DFT results

orthorhombic CV$_2$ (space group Pbcn, No. 60), +1% uniaxial strain parallel to [100]
functional: PET-OMAD-S (machine-learned potential)
volume per atom: 10.7 Å^3/atom
expt.: unstrained CV2 (Pbcn): volume = 10.99 Å³/atom (diffraction)

monoclinic GeSi (space group Cm, No. 8)
functional: PET-OMat-S (machine-learned potential)
volume per atom: 23.8 Å^3/atom

monoclinic CrScW$_4$ (space group Cm, No. 8), under 3 GPa
functional: HSE12
volume per atom: 15.6 Å^3/atom

trigonal GeIn$_4$STe$_6$ (space group P$\bar{3}$m1, No. 164)
functional: vdW-DF3-opt1
volume per atom: 28.8 Å^3/atom

ScGaAlN3 (space group P3m1)
functional: MACE-MPA-0+D3(BJ) (machine-learned potential)
volume per atom: 9.7 Å^3/atom

HfV3SiC2 (space group Cmcm)
functional: r2SCAN
volume per atom: 12.0 Å^3/atom

rhombohedral AgLaSe$_2$ (space group R$\bar{3}$m, No. 166)
functional: r2SCAN
volume per atom: 26.1 Å^3/atom

monoclinic As$_4$Nb$_3$Ta (space group Cm, No. 8)
functional: MACE-MPA-0 (machine-learned potential)
volume per atom: 17.5 Å^3/atom

rhombohedral C$_3$H$_{12}$GaN (space group R3m, No. 160), under 8 GPa
functional: rev-vdW-DF2
volume per atom: 6.8 Å^3/atom
expt.: C3H12GaN (R3m) at ambient pressure: volume = 9.78 Å³/atom (150 K, diffraction)

Nb7Si (space group I4/mmm)
functional: MACE-MPA-0 (machine-learned potential)
volume per atom: 17.4 Å^3/atom

As4Se5 (space group P21/m)
functional: optPBE-vdW
volume per atom: 29.5 Å^3/atom

orthorhombic Co$_2$MnZn$_3$ (space group Cmmm, No. 65), (001) biaxial strain, ε = +0.5%
functional: MACE-MPA-0 (machine-learned potential)
volume per atom: 12.8 Å^3/atom

Ta2W3 (space group I4/mmm)
functional: PBEsol
volume per atom: 16.3 Å^3/atom

trigonal Mo$_2$Se$_4$Te$_2$W (space group P3m1, No. 156)
functional: r²SCAN+rVV10
volume per atom: 23.0 Å^3/atom

rhombohedral Al$_3$As$_4$In$_5$Sb$_4$ (space group R3m, No. 160)
functional: BEEF-vdW
volume per atom: 31.1 Å^3/atom

orthorhombic Fe$_4$GaV$_3$ (space group Pmmm, No. 47)
functional: rVV10
volume per atom: 12.0 Å^3/atom

hexagonal Ba$_2$Cl$_2$PTl (space group P$\bar{6}$m2, No. 187)
functional: MACE-MPA-0 (machine-learned potential)
volume per atom: 36.1 Å^3/atom

rhombohedral AlNb$_2$Ru$_4$Ti (space group R$\bar{3}$m, No. 166), (0001) biaxial strain, ε = +2%
functional: PBEsol
volume per atom: 14.9 Å^3/atom

orthorhombic IrTa (space group Cmcm, No. 63)
functional: OFR2
volume per atom: 16.2 Å^3/atom
expt.: IrTa (Pmma): volume = 15.47 Å³/atom (diffraction)

tetragonal Se$_5$SnZn$_4$ (space group I4/mmm, No. 139), under 5 GPa
functional: r2SCAN
volume per atom: 19.3 Å^3/atom

tetragonal Fe$_6$In$_2$N (space group P4/mmm, No. 123)
functional: PET-OMat-S (machine-learned potential)
volume per atom: 12.7 Å^3/atom

monoclinic ClSe$_2$ (space group C2/m, No. 12)
functional: r²SCAN+D3(BJ)
volume per atom: 25.6 Å^3/atom

orthorhombic Co$_2$CuNbTi (space group Cmmm, No. 65)
functional: PET-OMat-S (machine-learned potential)
volume per atom: 13.8 Å^3/atom

open-framework Si (Si24) (space group Cmcm), -0.8% uniaxial strain along [001]
functional: PET-OMat-S (machine-learned potential)
volume per atom: 21.9 Å^3/atom
expt.: unstrained Si (Fd-3m): volume = 20.02 Å³/atom (diffraction)